Within vdW-DF2, a copper-on-zinc substitution in CsCl-type LaZn [Pm-3m, No. 221] (1 of 16 replaced) (remark: doubtful: it includes the strain energy of another functional's geometry) is found to have a substitution energy of 0.65 eV.

Within PBE, HfSnO4 [Cmmm] is found to have a lattice constant a of 6.847 Å, a lattice constant b of 6.897 Å, a lattice constant c of 3.223 Å, a density of 7.883 g/cm³, a mean distance to the nearest neighbour of 2.093 Å and a mean distance from Hf to its 6 nearest neighbours of 2.091 Å.

A germanium-on-arsenic substitution (site 1 of 5) in Ga5AlAs5Sb [P3m1, No. 156] (Ge doping level: 20%) was studied in PBEsol (remark: doubtful), where its net spin moment of the cell equals 0.130 μB and its largest spin moment on one atom equals 0.026 μB.

Within PBE, a neutral oxygen monovacancy in calcite-type NiCO3 (supercell size: 30 atoms) is found to have a net spin moment of the cell of 0.001 μB and a largest spin moment on one atom of 1.555 μB.

Within MEAM (force field), MnFe2Ni3 [P2/m, No. 10] is found to have a shear modulus (Hill average) of 38.71 GPa, a Young's modulus (Hill average) of 108.0 GPa, a Poisson's ratio (Hill average) of 0.395, a longitudinal speed of sound in a polycrystal of 5.219 km/s, a transverse speed of sound in a polycrystal of 2.173 km/s and an elastic Debye temperature of 323.6 K.

Within PET-OMat-S (machine-learned potential), PtNiSi2(100) surface [Pmn2_1, No. 31] (thickness t = 6.9 Å) is found to have a surface energy of 1.50 J/m².

Measurements on ZnGeAs2 (I-42d) find a formation enthalpy of -73.2 kJ/mol. Within PET-OMat-S (machine-learned potential), chalcopyrite ZnGeAs2 [I-42d, No. 122] is found to have a formation energy of -0.15 eV per atom.

In experiments on Si (Fd-3m), the volume is 20.02 Å³/atom (300 K, diffraction). Within PET-OMAD-S (machine-learned potential), R8 Si [R-3] is found to have a volume of 17.6 Å³ per atom.

A phosphorus-on-sulfur substitution (site 1 of 3) in ordered PtS0.75Se1.25 [P3m1, No. 156] (1 of 9 replaced) was studied in PET-OMat-S (machine-learned potential) (remark: doubtful: it includes the strain energy of another functional's geometry), where its substitution energy equals 0.28 eV.

SrPbHfTiO6 [Pmmm] was studied in WC (remark: doubtful: it includes the strain energy of another functional's geometry), where its energy of mixing from Sr2HfTiO6 and Pb2HfTiO6 in the P4/mmm structure equals -0.564 meV/atom.

Within PBE, a neutral gallium monovacancy (site 3 of 3) in ScGa3Al2N6 [Cm, No. 8] (supercell size: 36 atoms) is found to have a largest spin moment on one atom of 0.457 μB.

The (001) surface of wolframite-type ScNbO4 [P2/c] (7.6 Å film) was studied in HSE06, where its ionization energy equals 7.50 eV.

The (100) surface of PbSnSe2 [P4/nmm] (6.5 Å film) was studied in PBEsol, where its ionization energy equals 4.42 eV.

Within LDA, a freestanding sheet of β-ZrNCl (2 layers thick) is found to have an electron affinity of 5.05 eV.

Within PBEsol, CuBi(10-10) surface [P6_3/mmc, No. 194] (thickness t = 7.5 Å) is found to have a density of states within about 0.2 eV of the Fermi level of 0.306 states/eV per atom.

Within r²SCAN, ordered Hf0.5Zr0.5Si [Pmn2_1, No. 31] is found to have a density of states within about 0.2 eV of the Fermi level of 0.211 states/eV per atom.

When ZnTe (zincblende, F-43m) is measured, the electron affinity is 3.53 eV. wurtzite ZnTe(11-20) surface (thickness t = 6.5 Å) was studied in PBE, where its electron affinity equals 3.43 eV.

Within PET-OMAD-S (machine-learned potential), δ-WN(11-20) surface (thickness t = 10.0 Å) is found to have a surface energy of 1.89 J/m².

Within PBE, Ca2NH [P-3m1] is found to have a theoretical smallest direct gap of 1.865 eV.

Within PET-OMat-S+D3(BJ) (machine-learned potential), a neutral germanium monovacancy in Zn2SnGeO6 [R3, No. 146] (40-atom host supercell, chemical potentials taken from the elemental phases) is found to have a formation energy of 10.00 eV.

HfCoNiSi2 [I-4m2] was studied in PET-OMat-S (machine-learned potential), where its elastic constant C44 equals 96.47 GPa.

Within PBE, a freestanding sheet of Be3ZnSi4C4S4 is found to have a mean distance to the nearest neighbour of 1.910 Å, a height between the outermost atoms of 3.298 Å, a lattice constant a of 6.600 Å, a mean distance from Be to its 3 nearest neighbours of 1.866 Å and a mean distance from Zn to its 3 nearest neighbours of 2.061 Å.

A cadmium-on-indium substitution (site 2 of 2) in Ag3Cu3In2 [Pmm2, No. 25] (Cd doping level: 12.5%) was studied in PBEsol, where its density of states within about 0.4 eV of the Fermi level equals 0.262 states/eV per atom.

Within r2SCAN+D3(BJ)+SOC, In2AlP2Sb [I4mm, No. 107] is found to have a density of states within about 0.4 eV of the Fermi level of 0.291 states/eV per atom.

Within PBE+D3, cubic RbBH4(001) surface [F-43m, No. 216] (thickness t = 10.4 Å) (remark: doubtful: it includes the strain energy of another functional's geometry) is found to have a surface energy of 0.17 J/m².

The (001) surface of MnP-type NiSi [Pnma] (11.3 Å film) was studied in PBEsol, where its density of states within about 0.2 eV of the Fermi level equals 0.402 states/eV per atom.

Experimentally, unstrained GeS (orthorhombic layered alpha-GeS, Pnma) has a band gap of 1.56 eV (300 K, optical absorption). orthorhombic GeS [Pnma, No. 62] (+1.2% biaxial strain in the (100) plane) was studied in PBE, where its theoretical widest gap near the Fermi level equals 1.312 eV and its theoretical gap between filled and empty levels equals 1.312 eV.

Within r²SCAN, a neutral In-on-Tl antisite in tetragonal TlInTe2 [I4/mcm] (32-atom cell) is found to have a mean outward shift of the defect site's first shell of neighbours of -0.014 Å and a largest shift of a host atom of 0.033 Å.

ordered W0.25Mo0.75S2 [Cm, No. 8] was studied in r2SCAN+D3(BJ), where its electron effective mass equals 0.73 electron masses.

Nb substituting for Ti (3-fold site) in Ti3AlC2 [P63/mmc] (16.7% Nb) was studied in PBE, where its density of states within about 0.4 eV of the Fermi level equals 0.341 states/eV per atom.

Within PBE+D3(BJ), a freestanding sheet of MoReS4 [Cm, No. 8] (1L) is found to have a work function of 4.54 eV.

Within PBE, Cs3OI [P6_3/mmc, No. 194] is found to have an electron effective mass of 0.34 electron masses.